First-principles data

- osmium silicide OsSi (Pm-3m, cubic): DFT-PBE (remark: without LO-TO splitting) highest Γ-point phonon frequency 236 cm^-1
- yttrium niobium oxide YNbO4 (P-4m2, tetragonal): revPBE calculated bandgap 1.73 eV; vs observed: YNbO4 (C2/c): optical gap 4.4 eV (luminescence excitation spectrum)
- niobium oxide NbO2 (Pbca, orthorhombic), -2% (001) biaxial strain: DFT-PBE mean atomic volume 10.7 Å3/atom; vs observed: unstrained NbO2 (I41/a): volume 11.68 Å³/atom (diffraction)
- safflorite (CoAs2) (Pnnm, orthorhombic): DFT-PBEsol mean atomic volume 15.1 Å3/atom; vs observed: CoAs2 (P21/c): volume 15.42 Å³/atom (diffraction)
- nickel chromium oxide NiCrO4 (Cmcm, orthorhombic), +1.6% (001) biaxial strain: DFT-PBE calculated bandgap 0.56 eV
- Ca1 H1 Mg1 N1 (I41md, tetragonal): DFT (r2SCAN) calculated bandgap 1.97 eV
- GeSi5 (I-4m2): Tersoff (force field) (remark: without LO-TO splitting) highest Γ-point phonon frequency 525 cm^-1
- hcp Sc (P63/mmc): DFT (LDA) density of states N(E) averaged over approximately E_F ± 0.2 eV 1.821 states/eV per atom, mean Fermi speed 2.620 10⁵ m/s, direction-averaged Drude plasma frequency 4.198 eV, unscreened plasma energy in the basal plane 3.423 eV, Drude plasma energy ħω_p along the c axis 5.424 eV, directionally averaged resistivity–mean free path product 8.254 10⁻¹⁶ Ω m²
- Mg5 S3 Se1 Te1 (Imm2, orthorhombic): HSE06+D3(BJ) calculated lowest direct bandgap 2.936 eV
- cubic ReO3 (Pm-3m, cubic), initial space group Im-3: DFT (LDA) density of states N(E) averaged over approximately E_F ± 0.4 eV 0.227 states/eV per atom, ΔE relative to Pm-3m -9.69 meV atom⁻¹
- intermetallic HfPd (Cmcm, orthorhombic), using the HfAl cell parameters: PET-OMAD-S (machine-learned potential) (remark: without LO-TO splitting) highest Γ-point phonon frequency 178 cm^-1
- Ga3 In1 S2 Se2 (P3m1, trigonal), uniaxial strain ∥ [1-100]: +3%, transverse dimensions constant: PBE+D3(BJ) mean nearest-neighbour distance 2.466 Å, shortest bond length from In to its first coordination sphere 2.515 Å, maximum first-shell bond length around indium 2.629 Å
- intermetallic ZrNi (Pnma, orthorhombic), using the YNi cell parameters: DFT-PBEsol mean nearest-neighbour distance 2.664 Å, average of the 7 shortest interatomic distances from the Zr site 2.855 Å
- potassium aluminum fluoride KAlF4 (I-4m2, tetragonal): B3LYP calculated bandgap 9.09 eV
- Ruddlesden-Popper Sr2SnO4 (I4/mmm, tetragonal): HSE06@PBE calculated bandgap 4.48 eV; vs observed: Sr2SnO4 (Cmce): optical gap 4.6 eV (roughly, at an unstated temperature, by optical absorption)
- ordered MoSe1.25S0.75 (Cm, monoclinic), uniaxially strained by -0.5% along [010]: r²SCAN+D3(BJ) calculated bandgap 1.00 eV
- H2FeO2, sheet, +1% biaxial strain in its plane: DFT-PBEsol workfunction 1.56 eV
- wurtzite MgTe (P63mc), +1% biaxial strain in the (0001) plane: DFT-PBE hole effective mass (harmonic mean over directions) 0.406 m₀, E_strain 1.239 meV atom⁻¹, average in-plane stress (σ_xx + σ_yy)/2 (tensile > 0) 0.584 GPa
- strontium barium hafnium oxide SrBaHf2O6 (P4/mmm, tetragonal), uniaxially strained by -1.5% along [110]: PET-OMAD-S (machine-learned potential) E_strain 2.336 meV atom⁻¹, uniaxial stress σ (positive in tension) -3.572 GPa
- LiCuAl2 (Fm-3m): DFT-PBEsol density of states N(E) averaged over approximately E_F ± 0.2 eV 0.221 states/eV per atom, mean Fermi speed 8.826 10⁵ m/s
- Nb2AlC MAX phase (P63/mmc), +0.75% biaxial strain in the (0001) plane: DFT-PBE strain perpendicular to the (0001) plane -0.590 %
- mercury barium copper oxide HgBa2CuO4 (P4/mmm, tetragonal), uniaxially strained by +1% along [100]: MACE-MPA-0 (machine-learned potential) mean atomic volume 19.1 Å3/atom
- Ge1 Se1 Sn2 Te2 (P-3m1, trigonal): optB88-vdW heat of formation -0.29 eV atom⁻¹
- 18R-ZnS, uniaxially strained by +1% along [0001]: WC hole effective mass (harmonic mean over directions) 0.429 m₀; vs observed: unstrained ZnS (phase not stated): hole mass 0.59 m_e